C40H60N2O6 (P-1): calculated and measured properties

Volume. Calculations give 7.916 Å³/atom with rVV10. Experiment gives 8.25 Å³/atom (120 K, diffraction).